[DFT-r2SCAN] ThCr2Si2-type SrCo2Si2 [I4/mmm]: mean E_vac for a set of vacancies = 2.07 eV
[derived from HSE06, and from the study of doping limits (r²SCAN, against HSE06's band edges)] SrBe2N2 [I4/mcm]: doping-limit window width = 3.58 eV
[DFT-r2SCAN] orthorhombic Ca2CdP2 [Cmc2_1]: theoretical smallest valence-to-conduction band separation at the same k-point = 1.72 eV [measured: optical gap 1.98 eV (at an unstated temperature, by optical measurements)]
[DD-RSH-CAM with spin-orbit coupling] monoclinic ZrSnO4 [P2/c]: theoretical band gap = 6.52 eV
[DFT-r2SCAN] orthorhombic La4Ni3Zn [Pmm2]: formation energy per atom = -0.26 eV per atom
[r²SCAN+rVV10] monoclinic strontium orthotellurate [P2_1/c]: formation energy per atom = -2.62 eV per atom
[DFT-r2SCAN] hexagonal TbCu2Al3 [P6/mmm]: density ρ = 6.18 g cm⁻³, signed distance to the hull of all other phases (positive above) = -16 meV/atom, N(EF) = 0.25 per eV per atom
[DFT-r2SCAN] monoclinic In3AsS3 [Cm], (010) slab: VBM depth below vacuum = 5.89 eV
[DFT-r2SCAN] tetragonal LiHf4N5 [I4/m], (310) slab: WF = 2.12 eV
[DFT-r2SCAN] monoclinic Sc8RePt2 [C2/m]: theoretical band gap = 0.00 eV
[r²SCAN (on a learned potential's structures, which DFT didn't relax again where its forces were small, with any size correction from that potential's own relaxations)] monoclinic Sc2Ti2O7 [C2/m], ion: O, by: vacancy, directions: 1 (remark: here with no correction for the supercell's size): Em(V_O) along the lowest-barrier path = 1.19 eV
[DFT-HSE06] Zn3InAlO6 [R3m]: theoretical smallest valence-to-conduction band separation at the same k-point = 3.10 eV, theoretical band gap with SOC = 3.09 eV
[DFT-r2SCAN] tetragonal ScRhAl5 [P4/mmm]: density ρ = 3.98 g cm⁻³, signed distance to the hull of all other phases (positive above) = 0 meV/atom, cohesive energy of the solid = 4.59 eV per atom, N(EF) = 0.30 per eV per atom
[DFT-r2SCAN] cubic MgNi2Sn [Fm-3m]: atomic volume = 14.3 Å³/atom [measured: volume 14.17 Å³/atom (diffraction)]
[DFT-HSE06] orthorhombic HgCd2Te2Se [Cmc2_1]: theoretical smallest valence-to-conduction band separation at the same k-point = 1.01 eV, theoretical band gap with SOC = 0.78 eV
[DFT-r2SCAN] V12Ga3Ge [Pmmm]: density ρ = 6.90 g cm⁻³, signed distance to the hull of all other phases (positive above) = 36 meV/atom, cohesive energy of the solid = 4.53 eV per atom, N(EF) = 1.08 per eV per atom
[DFT-r2SCAN] orthorhombic NaLaNi [Cmcm]: bulk elastic modulus = 19 GPa
[DFT-r2SCAN] tetragonal ZrAu4 [I4/m]: atomic volume = 18.0 Å³/atom
[DFT-r2SCAN] Sc3GaO6 [R-3]: atomic volume = 11.4 Å³/atom
[DFT-r2SCAN] defect chalcopyrite mercury gallium selenide [I-4]: minimum anti-site pair energy = 0.53 eV
[the study of a defect (r²SCAN, against HSE06's band edges)] zincblende boron phosphide, antimony replacing phosphorus: energy of formation of the defect with the Fermi energy at the gap centre, in the growth limit that favours it = 1.99 eV
[r²SCAN+rVV10] monoclinic barium orthotitanate [P2_1/c], (001) slab: VBM depth below vacuum = 4.58 eV
[r²SCAN+rVV10] rhombohedral SnBi2Se [R-3m], (10-14) slab (remark: perhaps lowered by a distortion): E_surf = 0.46 J m⁻²
[DFT-HSE06] orthorhombic CaMgGeO4 [Pnma]: formation energy per atom = -2.54 eV per atom